Calculated properties

formula & symmetry & theory & bulk modulus K [GPa] & observed \\
\hline
GeOsS & P2$_{1}$2$_{1}$2$_{1}$ & r²SCAN+rVV10 & 173 & - \\
WReCo$_{2}$P$_{2}$ & Pmn2$_{1}$ & r²SCAN & 288 & - \\
Hf2Ta2Cu2Ge2Si4SeS & P4mm & r²SCAN & 144 & - \\
NaCu$_{3}$O$_{4}$ & Pmmm & r²SCAN & 110 & - \\
tin telluride & Ama2 & r²SCAN+rVV10 & 24 & SnTe (Fm-3m): bulk modulus = 37.8 GPa (isotropic average of measured elastic constants) \\
KY$_{3}$O$_{4}$F$_{2}$ & P-3m1 & r²SCAN+rVV10 & 91 & - \\
L10 MnGa & P4/mmm & r²SCAN & 100 & - \\
CaCu3Zn3N & I4/mmm & r²SCAN & 108 & - \\
Sr4As2O & I4/mmm & r²SCAN & 51 & - \\
Sc3SiB4 & Pmmm & r²SCAN & 160 & - \\
Zn$_{3}$Mn$_{2}$Ta$_{6}$O$_{20}$ & P1 & r²SCAN+U & 144 & - \\
Pt$_{3}$AsTe$_{5}$ & P31m & r²SCAN & 46 & - \\
Zr$_{2}$RuPd$_{2}$Pb$_{2}$ & I4/mmm & r²SCAN & 71 & - \\
Sc$_{2}$Zr$_{7}$N$_{10}$ & C2/m & r²SCAN & 227 & - \\
TiTa2C2 & C2/c & r²SCAN & 233 & - \\
ZnB6N6 & Pmm2, No. 25 & r²SCAN & 103 & - \\